Computed values

At the r2SCAN level, monoclinic Ag3ScAl2O6 (#12) shows a volume per atom of 11.9 A^3/atom. According to PET-OMat-S (machine-learned potential), monoclinic MgPbS2 (#12) has a volume per atom of 22.5 A^3/atom. According to PBEsol, tetragonal CsO4Br (#141) has a volume per atom of 20.1 A^3/atom. Experimentally, CsO4Br (I41/amd) has a volume of 20.42 Å³/atom (diffraction). According to MACE-MPA-0 (machine-learned potential), monoclinic In3Au2Sb2P3 (#8) has a volume per atom of 22.4 A^3/atom. At the PBEsol level, cubic Ba3MgO (#221) shows a volume per atom of 33.2 A^3/atom. At the MACE-MPA-0 (machine-learned potential) level, epsilon-Au3In shows a volume per atom of 19.0 A^3/atom. Measurements on it find a volume of 17.98 Å³/atom (diffraction). According to HSE12s, orthorhombic Ag7AuSn (#44) has a volume per atom of 18.4 A^3/atom. At the PET-OMat-S (machine-learned potential) level, triclinic PtCu2Ni4 (#2) shows a volume per atom of 11.8 A^3/atom. At the r2SCAN level, monoclinic La2Zn2SiGe (#12) shows a volume per atom of 22.8 A^3/atom. According to MACE-MPA-0+D3(BJ) (machine-learned potential), trigonal SbTeBr (#156) has a volume per atom of 33.8 A^3/atom. At the MS0 level, Cs6TaNbPo8 (P-43m) shows a volume per atom of 52.1 A^3/atom. At the SevenNet-0 (machine-learned potential) level, tetragonal CeCuOS (#129) shows a volume per atom of 16.0 A^3/atom. When it is measured, the volume is 16.06 Å³/atom (diffraction). According to r2SCAN, Ga5P2Sb3 (Imm2) has a volume per atom of 25.1 A^3/atom. At the MACE-MPA-0 (machine-learned potential) level, TaNbW2Co12 (Fmm2) shows a volume per atom of 12.0 A^3/atom. According to rev-vdW-DF2, trigonal SnPt2Se6 (#162) has a volume per atom of 23.9 A^3/atom. At the PBEsol level, Cd3Zn5O8 (Pm) shows a volume per atom of 13.4 A^3/atom. According to PET-OMat-S (machine-learned potential), orthorhombic LaYPt2 (#38) has a volume per atom of 23.9 A^3/atom. At the PBEsol level, Cu4Zn2SiGeS8 (C2) shows a volume per atom of 17.9 A^3/atom. According to HSE06, orthorhombic thallium triiodide (#62) has a volume per atom of 43.3 A^3/atom. According to r²SCAN+rVV10, trigonal SnSiTe3 (#162) has a volume per atom of 31.4 A^3/atom. At the PET-OMat-S (machine-learned potential) level, monoclinic BaCa3Zn4Sn4 (#12) shows a volume per atom of 26.8 A^3/atom. According to PBEsol, RbAuO (I4/mmm) has a volume per atom of 23.5 A^3/atom. At the PET-OMat-S (machine-learned potential) level, orthorhombic Co5PdNi6 (#65) shows a volume per atom of 11.2 A^3/atom. According to PBEsol, CaScSb (I4/mmm) has a volume per atom of 26.7 A^3/atom.